The point defect Zr(Ta) in Ta1 W7 in Pm3̄, No. 200 (1-in-8 replacement) was studied in r²SCAN, where its unit cell dimension a equals 5.085 angstrom, its doped-site bond distance d_avg, averaged over the 12 nearest neighbours equals 2.875 angstrom and its atomic volume change ΔΩ/Ω0 equals 0.291 %.
Within MACE-MPA-0 (machine-learned potential), the (110) surface of GaSn2Bi in I-42d (9.1 Å film) is found to have a surface energy σ of 0.39 J m⁻².
A (001)-oriented slab of Br2 Ga1 (approx. thickness 10 Å, I instead of the outermost Br) was studied in r2SCAN+rVV10, where its ionisation energy equals 6.51 eV.
Ge3Sn3Si2 in Cm was studied in r²SCAN, where its formation energy per atom equals 0.07 eV atom⁻¹.
The point defect Sb(Se) in Se4 Sr5 Te1 in I4/m, No. 87 (1-in-16 replacement) was studied in optB88-vdW (remark: doubtful: differences from other cells or methods may come from unequal k-meshes, smearings or other settings), where its maximum atom-resolved spin moment equals 0.251 μB.
the (001) Rh8 Sb2 Zr1 surface in Immm, No. 71 (18.2 Å thick) was studied in r²SCAN, where its calculated band gap Eg equals 0.00 eV.
The point defect Al(Ge) in a sheet of Ge1 Se1 (6.25% Al-doped) was studied in DFT-LDA (remark: doubtful), where its ionisation energy equals 4.58 eV.
Within r2SCAN+SOC, the (110) N5 Sc1 Zr4 surface in I4/m, No. 87 (5.1 Å thick) is found to have an electronic density of states near the Fermi level (within about 0.2 eV) of 0.326 states/eV per atom.
Within MACE-MPA-0 (machine-learned potential), Ga5P3As2 in Imm2 is found to have a formation energy per atom of -0.40 eV atom⁻¹.
Cu2 Ge1 Se1 Te3 Zn1 in Cm, No. 8 was studied in GGA-PBEsol, where its excess enthalpy over a mechanical mixture of I4̄2m Cu₂ZnGeTe₄ and I4̄2m Cu₂ZnGeSe₄ equals 8.707 meV per atom.
Within GGA-PBEsol, the (110) CsCl-type RhZn surface (10.5 Å thick) is found to have a surface energy σ of 2.00 J m⁻².
Within r2SCAN+D3(BJ), the point defect C(N) (next to 1 Li, 1 Nb and 4 Sc) in Li1 N4 Nb1 Sc2 in Fmm2, No. 42 (1-in-16 replacement) is found to have a substitutional energy of 4.26 eV.
Within PBE0, the point defect V(Al) (q = 0) (next to 4 P) in Al3 N1 P2 in P6₃mc, No. 186 (48-atom host supercell) is found to have a calculated max. energy gap near EF of 0.449 eV and a calculated highest occupied to lowest unoccupied eigenvalue gap of 0.000 eV.
Within MS0, the (112̄0) Ba1 Cu2 Ni1 surface in R3m, No. 160 (8.3 Å thick) is found to have a work function φ of 2.68 eV.
Within r2SCAN+D3(BJ), a 2D sheet of Hf3 Pt1 S4 Te4 in P2/m, No. 10 (2-layer slab) is found to have an average nearest-neighbour interatomic distance of 2.624 angstrom, a z_max − z_min of the atomic positions of 10.29 angstrom and a mean interlayer d-spacing of 6.638 angstrom.
Within HSE, the (110) Ga5 Pt1 Rh4 surface in P4/mmm, No. 123 (4.1 Å thick) is found to have a work function φ of 4.75 eV.
Within HSE, the point defect Ni(Ir) in Ba1 Ir1 O5 in P1̄, No. 2 (1-in-4 replacement) (remark: doubtful: it includes the strain energy of another functional's geometry) is found to have a substitutional energy of 1.77 eV.
Within PET-OMat-S (machine-learned potential), the (100) Hf1 Ni1 Si2 surface in P4/nmm, No. 129 (7.3 Å thick) is found to have a surface energy σ of 1.83 J m⁻².
The point defect V(Ga) (q = 0) (next to 5 Ga) in Ba1 Ga6 Ir1 in P4/mmm, No. 123 (32-atom host supercell) was studied in BEEF-vdW, where its electronic density of states near the Fermi level (within about 0.4 eV) equals 0.448 states/eV per atom.
Within r²SCAN, P substituting for C in YbNi2B2C in I4/mmm (1 in 5) is found to have a substitutional energy of 1.19 eV.
Cu1 Ga1 Hg2 Te4 in I4̄2m, No. 121 was studied in r²SCAN, where its average volume per atom equals 31.2 A^3/atom.
MoFe4 in I4/m was studied in GGA-PBEsol, where its unit cell dimension a equals 6.378 angstrom and its unit-cell edge length c equals 2.901 angstrom.
Within vdW-DF2, a (001)-oriented surface of lakargiite (CaZrO₃) (11.1 Å thick) is found to have an ionisation energy of 6.06 eV.
the (112̄0) Al2 Sr1 surface in P6/mmm, No. 191 (13.9 Å thick) was studied in GGA-PBEsol, where its average nearest-neighbour interatomic distance equals 2.896 angstrom, its extent of the slab's atomic coordinates along the surface normal equals 11.99 angstrom and its shortest interatomic distance equals 2.631 angstrom.
the (110) Ir1 Ta1 Zn2 surface in F4̄3m, No. 216 (10.9 Å thick) was studied in PET-MAD-S 1.6+D3(BJ) (machine-learned potential), where its surface energy σ equals 2.13 J m⁻².
the (110) H6 Os1 Sr2 surface in Fm3̄m, No. 225 (8.0 Å thick) was studied in BLYP, where its calculated band gap Eg equals 1.36 eV.
Pb substituting for Ga (8-fold site) in La2Pt4PdGa3 in C222 (1 in 9) was studied in r²SCAN, where its unit cell dimension a equals 5.838 angstrom, its unit-cell edge length b equals 5.848 angstrom, its unit-cell edge length c equals 11.56 angstrom, its doped-site bond distance d_avg, averaged over the 8 nearest neighbours equals 2.947 angstrom and its atomic volume change ΔΩ/Ω0 equals 1.623 %.
Within r2SCAN+D3(BJ), a 2D sheet of Hf3 Se8 Ti1 in R3̄m, No. 166 (2-layer slab) is found to have an electron affinity of 5.31 eV.
Within PET-MAD-S 1.6 (machine-learned potential), Cl12 In1 K2 Sc1 Zn2 in C2, No. 5 is found to have a formation energy per atom of -1.84 eV atom⁻¹.
the (101) Al2 Fe1 Rh3 surface in P4/mmm, No. 123 (8.4 Å thick) was studied in HSE, where its calculated band gap Eg equals 0.00 eV.
As8 Cd3 Si4 Zn1 in C2, No. 5 was studied in PET-OMat-S (machine-learned potential), where its compression modulus equals 60 GPa.
Within rigid-ion Morse (force field), ZnSiO3 in Pnma is found to have an average volume per atom of 8.6 A^3/atom. In the lab, ZnSiO3 (C2/c) shows a volume of 11.05 Å³/atom (diffraction).